Within r2SCAN meta-GGA, a neutral Fe vacancy (site 1 of 4) in MnFe9Co2 in P4/mmm (24-atom cell, from the pure elements) is found to have a formation enthalpy of 1.65 eV. A slab cut parallel to the (100) plane of KNa2VO4 (roughly 14 angstroms thick, using the ordered phase's crystallographic axes) was studied in HSE06 hybrid DFT, where its calculated direct band gap equals 5.032 eV. Within WC, rhombohedral Be25As2Te27 in R3m (pair in the far arrangement) is found to have a calculated widest gap in the density of states around EF of 0.813 eV and a calculated energy gap between occupied and unoccupied states of 0.000 eV. rhombohedral Sr3Pd7Al2 in R-3m was studied in GGA-PBEsol, where its density of states within about 0.4 eV of the Fermi energy equals 0.380 states/eV per atom, its VRH shear modulus G equals 41.56 GPa, its Young's modulus (Voigt–Reuss–Hill average) equals 109.0 GPa, its C11 equals 156.2 GPa, its C12 equals 65.01 GPa and its C13 equals 63.56 GPa. The (100) surface plane of tetragonal FePtNi2 in I-4m2 (3.6 Å thick film) was studied in HSE06 hybrid DFT, where its vacuum work function equals 4.59 eV. tetragonal selenious anhydride in P41212 was studied in GGA-PBEsol (remark: doubtful: the cell is unstable against strain in DFT), where its C11 equals -462.3 GPa, its C12 equals 513.6 GPa, its C13 equals 14.13 GPa, its C33 equals 73.29 GPa and its C44 equals 21.77 GPa. Within SevenNet-l3i5 (machine-learned potential), the (11-20) surface plane of hexagonal NbCrGaC in P63mc (7.5 Å thick film) is found to have a surface energy σ of 2.07 J/m². tetragonal Ta5VSn2 in P-4m2 was studied in r2SCAN+rVV10, where its density of states within about 0.4 eV of the Fermi energy equals 1.005 states/eV per atom. orthorhombic ordered Na0.5Li0.5Ag2Cl3 in Cmmm was studied in r2SCAN meta-GGA, where its mean atomic volume equals 20.9 Å³/atom. An As atom occupying a Te lattice site (AsTe) (site 1 of 2) in monoclinic W3S4Te2 in Cm (1/6 substitution) was studied in r2SCAN+D3(BJ), where its substitution energy E_sub equals 0.45 eV. Ir substituting for Nb in monoclinic AlNbO4 in C2/m (25% Ir) was studied in MS2, where its total spin magnetic moment of the cell equals 2 μ_B and its highest spin magnetic moment among all atomic sites equals 1.031 μ_B. Within GGA-PBEsol, a neutral Sc vacancy (14-fold site) in Sc3PdO in Cmcm (30-atom cell) is found to have a density of states within about 0.4 eV of the Fermi energy of 0.840 states/eV per atom. The (110) surface of Ti2FeCoSb2 in I-42d (8.3 Å film) was studied in r2SCAN meta-GGA (remark: doubtful), where its EA equals 4.04 eV. A neutral Ag antisite on the Sc site (AgSc) in trigonal Sc3Ag4Ge2 in P31m (27-atom supercell, elemental reference states) was studied in HSE06 hybrid DFT (remark: doubtful: it includes the strain energy of another functional's geometry), where its formation enthalpy equals 2.48 eV. Within r2SCAN meta-GGA, rutile WO2 in P42/mnm is found to have a mean atomic volume of 11.1 Å³/atom. When WO2 (P21/c) is measured, the volume is 11.09 Å³/atom (diffraction). Within r2SCAN meta-GGA, zinc monoxide is found to have a lattice parameter a of 3.243 angstrom and a c of 5.220 angstrom. As measured, it has a = 3.25, c = 5.21 Å (wurtzite, 300 K). Within MS0, a Ge atom occupying a P lattice site (GeP) in orthorhombic NaScP2S6 in Fdd2 (25% Ge-doped) (remark: doubtful: the moment doesn't fit the electron count, so bands are partly filled on this k-mesh) is found to have a total spin magnetic moment of the cell of 0.750 μ_B and a highest spin magnetic moment among all atomic sites of 0.073 μ_B. Within r2SCAN meta-GGA, neutral interstitial N (N(i)) in monoclinic HfTa5W6 in C2/m (supercell size: 24 atoms) is found to have a density of states within about 0.4 eV of the Fermi energy of 0.682 states/eV per atom. Within HSE06 hybrid DFT, a neutral Te antisite on the Ge site (TeGe) in rhombohedral ordered Sn0.25Ge0.75Te in R3m (32-atom supercell, elemental reference states) (remark: doubtful: it includes the strain energy of another functional's geometry) is found to have a formation enthalpy of 1.20 eV. Within GGA-PBEsol, hexagonal Ta6FeGa2 in P-62m is found to have a density of states within about 0.4 eV of the Fermi energy of 0.632 states/eV per atom. Ta3In in Pm-3n was studied in HSE06 hybrid DFT, where its density of states within about 0.4 eV of the Fermi energy equals 1.030 states/eV per atom. A Cu atom occupying a Cd lattice site (CuCd) (site 1 of 2) in tetragonal ordered Mg0.625Cd0.375S in P-4 (1/6 substitution) was studied in HSE06 hybrid DFT (remark: doubtful: it includes the strain energy of another functional's geometry), where its substitution energy E_sub equals 2.14 eV. Within rev-vdW-DF2, the (110) surface plane of CsCl-type CaHg (7.9 Å thick film) is found to have a vacuum work function of 3.27 eV. A Zn atom occupying an In lattice site (ZnIn) in triclinic InPS2Se2 in P1 (1/6 substitution) was studied in GGA-PBEsol, where its calculated widest gap in the density of states around EF equals 1.715 eV and its calculated energy gap between occupied and unoccupied states equals 0.000 eV.